Calculated properties

We ran r2SCAN+rVV10 on BaSr4S5 in Immm and found that its calculated band gap is 2.73 eV.
When sodium lithium actinium arsenide (NaLi₂AcAs₂) in P3̄m1 is calculated with DFT-HSE06, the calculated band gap is 1.29 eV.
We ran DFT-r2SCAN on strontium iridium silver germanide (SrIrAgGe) in P4/nmm and found that its calculated band gap is 0.00 eV.
We ran DFT-HSE06 on lithium cadmium indium oxide (LiCdInO₃) in P2₁/m and found that its calculated band gap is 2.52 eV.
When Rb3SrMg2F9 in P-3m1 is calculated with DFT-r2SCAN, the calculated band gap is 7.65 eV.
We ran DFT-HSE06 on YHBrCl in R3m and found that its calculated band gap is 4.99 eV.
We ran DFT-HSE06 on iron manganese antimonide (Fe₂MnSb) in Fm3̄m and found that its calculated band gap is 0.00 eV.
We ran DFT-r2SCAN on strontium zinc tungsten nitride (SrZn₂WN₄) in I4̄2m and found that its calculated band gap is 2.10 eV.
Experimentally, ZnV2O6 (C2/m) has a band gap of 2.09 eV (powder, diffuse reflectance). We ran DFT-HSE06 on ZnV2O6 in P-31m and found that its calculated band gap is 2.75 eV.
When lithium thorium tin bromide (Li₂ThSnBr₈) in P1̄ is calculated with DFT-HSE06, the calculated band gap is 3.73 eV.
We ran DFT-HSE06 on iridium trioxide (IrO₃) in R3̄c and found that its calculated band gap is 0.00 eV.
We ran DFT-r2SCAN on La3Ni2Ga3 in P-62m and found that its calculated band gap is 0.00 eV.